Computed values

As measured, MoO3 (Pnma) has a refractive index of 2.3. When MoO3 [P63/m] is calculated with r²SCAN shifted to the HSE06 gap, the refractive index at 589 nm (across c) is 2.17 and the refractive index at 589 nm (along c) is 2.02.
When Ga₃Pd₂Ba₂ [C2/m] is calculated with r2SCAN meta-GGA, the permittivity at 633 nm (ε1) is -0.55 and the permittivity at 633 nm (ε2) is 14.
We ran r²SCAN+rVV10 on CrAlSe₃ [P2₁/m] and found that its mean Bader basin volume (Al) is 6.4 Å³, its mean Bader basin volume (Cr) is 10.8 Å³ and its mean Bader basin volume (Se) is 33.3 Å³.
When Al₂CuCr [P4/mmm] is calculated with r2SCAN meta-GGA (remark: metallic, and in good metals electrons carry most of the heat), the bulk over shear modulus is 1.77, the longitudinal sound speed is 6.00 km/s, the transverse sound speed is 3.40 km/s, the mean sound speed is 3.79 km/s, the Debye temperature is 473 K and the minimum lattice thermal conductivity is 1.3 W/(m K).
We ran r2SCAN meta-GGA on Zn₃Ag₂Cu [C2/m] and found that its reflectance (450 nm) is 67 %, its reflectance (550 nm) is 71 %, its reflectance (633 nm) is 76 % and its reflectance (650 nm) is 76 %.
When Th₂CdN₂Se₂ [P4₂/nmc] is calculated with r2SCAN meta-GGA, the electron mass (in the ab plane) is 0.24 m_e and the electron mass (along c) is 0.50 m_e.
When Th3PaSe4 [I4/mmm] is calculated with r²SCAN+rVV10, the formation energy is -1.63 eV/atom.
When MnBeTlS₃ [Cmcm] is calculated with r2SCAN meta-GGA, the formation energy is -0.87 eV/atom.
When MgPb₂Cs₃F₉ [P-3m1] is calculated with HSE06 hybrid DFT, the calculated least direct gap is 5.79 eV, the calculated band gap with spin-orbit coupling is 4.50 eV and the calculated least direct gap with spin-orbit coupling is 4.80 eV.
We ran r²SCAN+U on NpUSr₂O₆ [P2₁/c] and found that its electron mass (at 5° from a) is 2.0 m_e, its electron mass (at 5° from the normal to the ab plane) is 3.2 m_e and its electron mass (along b) is 3.3 m_e.
When Ag₆S₂F [C2/m] is calculated with r2SCAN meta-GGA, the states at the Fermi level is 0.12 per eV per atom.
When C9H5ClN2OS [P-1] is calculated with r²SCAN+SOC, the valence spin splitting is 0.00 meV, the valence spin splitting coefficient α is 0.00 eV Å, the conduction spin splitting is 0.00 meV and the conduction spin splitting coefficient α is 0.00 eV Å.
We ran r2SCAN meta-GGA on FrH₃Se₂O₆ [P1] and found that its nearest neighbours (H–O) is 1.01 Å, its nearest neighbours (Se–O) is 1.65 Å and its nearest neighbours (Fr–O) is 3.14 Å.
We ran r²SCAN+U on UEuLiF₈ [I-4] and found that its electrons per atom (filled shells, Eu 5d) is 0.8, its band centre from the Fermi level (filled shells, Eu 5d) is -5.20 eV, its electrons per atom (filled shells, Eu 4f) is 6.2, its band centre from the Fermi level (filled shells, Eu 4f) is -1.16 eV, its electrons per atom (filled shells, U 6d) is 1.2 and its band centre from the Fermi level (filled shells, U 6d) is -5.66 eV.
When Ba3Pt8Ag [R3m] is calculated with r2SCAN meta-GGA, the permittivity at 633 nm (ε1) is 0.60 and the permittivity at 633 nm (ε2) is 25.
We ran r2SCAN meta-GGA on Rh5Ga4Sn [P4/mmm] and found that its states at Fermi level with spin-orbit coupling is 0.30 per eV per atom.
When Ti2RhC [R-3m] is calculated with r2SCAN meta-GGA, the absorption of a small sphere in water (400 to 700 nm) is 11 μm²/μm³ and the absorption of a small sphere in water (700 to 1350 nm) is 5.5 μm²/μm³.
When Mg₂Y₃C [Cmmm] is calculated with r2SCAN meta-GGA, the wavelength (dip in reflectance) is 450 nm and the reflectance (dip in reflectance) is 40 %.
We ran r2SCAN meta-GGA on Mn₂La₂Si₂N [C2/m] and found that its mean Bader basin volume (La) is 21.5 Å³, its mean Bader basin volume (Mn) is 13.4 Å³, its mean Bader basin volume (Si) is 23.9 Å³ and its mean Bader basin volume (N) is 13.8 Å³.
When SnRbIO₆ [P6₃22] is calculated with r2SCAN meta-GGA, the elastic constant (C11) is 156 GPa, the elastic constant (C12) is 84.5 GPa, the elastic constant (C13) is 18.3 GPa, the elastic constant (C33) is 45.7 GPa and the elastic constant (C44) is 13.8 GPa.
We ran r2SCAN meta-GGA on Au₃Pd₂La₃ [Cmcm] and found that its calculated band gap with spin-orbit coupling is 0.00 eV.
When KHgS₂O₈ [P-3] is calculated with r2SCAN meta-GGA, the site moments (Hg) is 0.11 μB.
We ran r2SCAN meta-GGA on RuLuNaH₆ [F-43m] and found that its nearest neighbours (Ru–H) is 1.69 Å, its nearest neighbours (Lu–H) is 2.43 Å and its nearest neighbours (Na–H) is 2.43 Å.
We ran r²SCAN+rVV10 on AuGdEuTe₃ [P2₁/m] and found that its mean Bader charge (Eu) is 1.42 e, its mean Bader charge (Gd) is 1.72 e, its mean Bader charge (Au) is -0.37 e and its mean Bader charge (Te) is -0.92 e.
Experiment gives Cu3TaS4 (P-43m) a refractive index of 2.45 (film, at 477 nm, optical interference fringes) and a refractive index of 2.19 (film, at 852 nm, optical interference fringes). When Cu3TaS4 [Pmn21] is calculated with r²SCAN shifted to the HSE06 gap, the refractive index at 589 nm (along a) is 3.89, the refractive index at 589 nm (along b) is 3.96 and the refractive index at 589 nm (along c) is 4.05.
We ran r2SCAN meta-GGA on InTi₄C₂Se [P-6m2] and found that its electrons per atom (filled shells, Ti 3d) is 2.8, its band centre from the Fermi level (filled shells, Ti 3d) is -2.57 eV, its electrons per atom (filled shells, In 5s) is 1.2, its band centre from the Fermi level (filled shells, In 5s) is -5.38 eV, its electrons per atom (filled shells, In 5p) is 2.3 and its band centre from the Fermi level (filled shells, In 5p) is -2.68 eV.
We ran GW (G₀W₀@r²SCAN) on GaCu₂BSe₄ [I-4] and found that its quasiparticle weight at valence top is 0.73 and its quasiparticle weight at conduction bottom is 0.79.
We ran r2SCAN meta-GGA on Au₂AgY₃ [P4/mmm] (remark: metallic, and in good metals electrons carry most of the heat) and found that its electronic thermal conductivity by Wiedemann Franz at 300 K is 29 W/(m K), its bulk over shear modulus is 2.64, its longitudinal sound speed is 3.78 km/s, its transverse sound speed is 1.90 km/s, its mean sound speed is 2.13 km/s, its Debye temperature is 222 K and its minimum lattice thermal conductivity is 0.52 W/(m K).
We ran r2SCAN meta-GGA on LuPtSn [P-62m] and found that its resistivity times mean free path along worst axis is 47.1 ×10⁻¹⁶ Ω m².
When V2Ru3Ir3 [Pm] is calculated with r2SCAN meta-GGA, the mean interband ε2 from 800 to 2500 nm is 56.
We ran r²SCAN+U on AlGaCoO₄ [P4₁] and found that its electrons per atom (filled shells, Al 3p) is 0.6, its band centre from the valence band top (filled shells, Al 3p) is -4.94 eV, its electrons per atom (filled shells, O 2p) is 5.1 and its band centre from the valence band top (filled shells, O 2p) is -3.71 eV.
When magnesium hexafluoroarsenate [P-1] is calculated with r2SCAN meta-GGA, the r2SCAN gap without the coupling is 6.13 eV.